DFT results

r²SCAN predicts that C₇Si₄Ti₃ in #160 (under 3 GPa) has a lattice constant a of 3.149 Å, a lattice constant c of 55.40 Å, a density of 3.559 g/cm³, a mean distance to the nearest neighbour of 1.918 Å, a shortest distance from Si to its first shell of neighbours of 1.874 Å and a longest distance from Si to its first shell of neighbours of 1.917 Å. r²SCAN gives CeBiTe in P4/nmm (-1.5% biaxial strain in the (100) plane) (remark: doubtful: the cells may be in different spin or electronic states, so their differences needn't come from the stated change) a density of states within about 0.2 eV of the Fermi level of 0.892 states/eV per atom, a spin polarisation near the Fermi level of 75.35 % and a largest spin moment on one atom of 0.844 μB. HSE12s gives CoIrTi₂ in #166 a density of states within about 0.4 eV of the Fermi level of 0.342 states/eV per atom and a largest spin moment on one atom of 2.010 μB. RPA@r²SCAN gives IrPt in #166 (remark: doubtful: it includes the strain energy of another functional's geometry) an energy relative to the I41/amd structure of 23.77 meV/atom. r²SCAN gives ScV₂ in #191 a bulk modulus of 123 GPa. mBEEF predicts that SnNb2O6 in C2/c has a volume of 13 Å³ per atom. Measurements on SnNb2O6 (C2/c) find a volume of 12.87 Å³/atom (diffraction). HSE06 gives BaVNiP2 in I-4m2 (+2% biaxial strain in the (001) plane) a net moment of 0.2 μB per atom. SevenNet-0 (machine-learned potential) predicts that Sc2GeSe4 in Fd-3m (remark: without LO-TO splitting) has a top optical phonon of 214 cm⁻¹. PBEsol predicts that ordered RbI₁.₅Br₀.₅ in #12 (in the K₂I₃Br lattice) (remark: doubtful) has a hole mass (harmonic mean over directions) of 1.468 m_e. r²SCAN predicts that Na2N2F in C2/m has a density of 2.489 g/cm³, a mean distance to the nearest neighbour of 1.855 Å, a lattice constant a of 6.055 Å, a lattice constant b of 3.286 Å, a lattice constant c of 6.791 Å and a β of the conventional cell of 113.3 °. PBEsol predicts that chalcopyrite AgAlSe₂ ([110] axis strained by +1.6%, remaining dimensions unchanged) has an onset of strong absorption (10 per μm) of 2.614 eV, a reflectance at 589 nm of 26.29 %, a refractive index at 589 nm of 3.085, an extinction coefficient at 589 nm of 0.232, a refractive index at 193 nm of 1.993 and an extinction coefficient at 193 nm of 2.043. Experimentally, unstrained AgAlSe2 (chalcopyrite, I-42d) has a refractive index of 2.47. MACE-MPA-0 (machine-learned potential) predicts that AuHgSc in #63 has a volume of 20 Å³ per atom. r²SCAN+D3(BJ) gives NbS2 in Pa-3 a bulk modulus of 130 GPa. As measured, NbS2 (phase not stated) has a bulk modulus of 57 GPa. PBEsol gives C₂Hf₃Te₂Ti in #164 a volume of 17 Å³ per atom. LDA gives GeNi₃Si₂Ti₃ in #44 a calculated smallest direct gap of 0.839 eV. PBEsol+DMFT predicts that BCaCo₃Cu in #191 ((0001)-plane biaxial strain: -1.5%) has a largest lasting moment of a d shell in the paramagnet of 0.496 μB, a largest instantaneous moment of a d shell of 1.455 μB and a mass enhancement of the quasiparticles of 1.921. r²SCAN predicts that CdNa₆Sn₂ in #12 (under 6 GPa) has a longest distance from Na to its first shell of neighbours of 3.706 Å and a change in volume of -19.61 %. PBEsol predicts that CrCuPt₆ in #123 (33% unlike-species pairs, P4/mmm ordering) has a density of 18.78 g/cm³ and a mean distance to the nearest neighbour of 2.707 Å. PET-MAD-S 1.6 (machine-learned potential) gives BSnTaZr in #156 an energy of formation of -0.5 eV per atom. PET-OMat-S (machine-learned potential) gives CoMnSnTi in #216 an energy of formation of -0.3 eV per atom. PBEsol gives Cd₄Se₇TeZn₄ in #25 a hole mass (harmonic mean over directions) of 0.172 m_e. r²SCAN predicts that zircon-type HfO₄Si (uniaxial strain ∥ [001]: -0.5%) (remark: doubtful: two programs disagree under PBEsol) has a hole mass (harmonic mean over directions) of 2.352 m_e. HSE06+D3(BJ) gives C₁₀H₁₀Cl₄N₂Pt in #12 a lowest optical phonon at the zone centre (negative if imaginary) of 40.06 cm⁻¹. PBEsol gives KNaNb₂O₆ in #38 a shear modulus (Hill average) of 59.38 GPa, a Young's modulus (Hill average) of 157.0 GPa, a Poisson's ratio (Hill average) of 0.322, a longitudinal speed of sound in a polycrystal of 7.064 km/s and a transverse speed of sound in a polycrystal of 3.617 km/s. In the lab, K0.5Na0.5NbO3 (alloy, Amm2) shows a Young's modulus of 102 GPa (298 K, poled ceramic, constant field). In the lab, KNaNb2O6 (alloy, Amm2) shows a shear modulus of 54.6 GPa (ultrasonic interferometry at 2.7-10.8 GPa). r²SCAN+rVV10 predicts that AgMnS₄Ti in #74 has a net moment of 0.0 μB per atom. SCAN predicts that H2NiO2 in C2/m has a largest spin moment on one atom of 1.697 μB. When H2NiO2 (beta, brucite type, P-3m1) is measured, the ordered moment is 2 μB (powder, for Ni, neutron diffraction). r²SCAN+rVV10 gives Ba₂MgMoO₆ in #225 an energy of formation of -3.0 eV per atom. r²SCAN gives HfMn2Zn3 in P4/mmm (remark: not the ground state) a bulk modulus of 97 GPa. SevenNet-0 (machine-learned potential) gives SrB2PtO6 in R-3 (-3.6% biaxial strain in the (0001) plane, other dimensions held) an energy relative to the unstrained cell of 29.91 meV/atom and a mean in-plane stress, positive in tension of -11.91 GPa. r²SCAN gives Cu₄Ni₃Rh in #139 (remark: doubtful) a volume of 11 Å³ per atom. HLE17 predicts that Cd₅HgSSe₅ in #156 has a mean electron mass of 0.14 electron masses. r²SCAN gives SiW₂ in #162 ((0001)-plane biaxial strain: -2%) a calculated band gap of 0.0 eV.